First-principles data

Compound & Space group & Case & measured & Functional & Remark & V/N [Å^3/atom] \\
\hline
InAl2As2Sb & Pm & - & - & DFT (PBEsol) & - & 26.3 \\
selenious anhydride & C2/c & - & SeO2 (P42/mbc): volume = 14.65 Å³/atom (173 K, diffraction) & HSE06+D3(BJ) & doubtful: it relaxed to a cell whose proportions differ from the given one's by over 8% & 14.7 \\
MgZn2F6 & P-31m & at 12 GPa & - & PBEsol+D3(BJ) & - & 10.0 \\
gallium orthotantalate & Cmmm & +2% uniaxial strain along [010] & - & DFT (r2SCAN) & - & 11.1 \\
TiSi4C5 & I-4m2 & - & - & DFT (PBEsol) & - & 10.9 \\
CsNaMoCl6 & P312 & +2.4% biaxial strain in the (0001) plane & - & DFT (r2SCAN) & - & 34.9 \\
Co2AlRu3Cu2 & I4mm & - & - & DFT (r2SCAN) & - & 12.5 \\
Al8P4As3Sb & P3m1 & - & - & r2SCAN+rVV10 & - & 22.3 \\
NaAlP2Se3S3 & P1 & - & - & optB88-vdW & - & 23.0 \\
ordered Cd0.75Hg0.25Te & R3m & - & - & Stillinger-Weber (force field) & - & 33.9 \\
Sc3RuAl3Sn2 & P-62m & - & - & DFT (r2SCAN) & - & 19.6 \\
AgHg2AlS4 & I-42m & - & - & vdW-DF3-opt1 & - & 23.3 \\
NaLiAl2Te4 & I-4 & - & - & hybrid DFT (HSE06) & - & 32.3 \\
HgZn2Te3 & Imm2 & - & - & PET-OMAD-S+D3(BJ) (machine-learned potential) & - & 28.9 \\
Sc2ZrZnC & P4/mmm & - & - & HSE03 & - & 18.1 \\
Zn2SnS4 & I-42m & - & - & PET-OMat-S (machine-learned potential) & - & 23.3 \\
ZrGeO4 & Cmmm & - & ZrGeO4 (I41/a): volume = 10.41 Å³/atom (diffraction) & PET-OMAD-S (machine-learned potential) & - & 11.1 \\
MgTlBiCl6 & P312 & +2.4% biaxial strain in the (11-20) plane & - & r2SCAN+rVV10+SOC & - & 30.4 \\
In2GeTe & I-42d & -0.8% biaxial strain in the (001) plane & - & DFT (r2SCAN) & - & 32.5 \\
FeRuRh10 & C2/m & - & - & hybrid DFT (HSE06) & not the ground state; doubtful & 13.5 \\
rhombohedral barium metatitanate & - & +1.6% biaxial strain in the (0001) plane & unstrained BaTiO3 (R3m): volume = 12.85 Å³/atom (diffraction) & DFT (r2SCAN) & - & 13.4 \\
tetragonal strontium hafnium oxide & - & +0.75% biaxial strain in the (110) plane & - & PET-OMat-S (machine-learned potential) & - & 14.0 \\
MgHg2Zn5Se8 & P3m1 & - & - & PET-OMAD-S+D3(BJ) (machine-learned potential) & - & 23.5 \\
wolframite-type MgMoO4 & P2/c & at 2 GPa & MgMoO4 (C2/m) at ambient pressure: volume = 13.23 Å³/atom (293 K, diffraction) & BLYP & - & 11.5 \\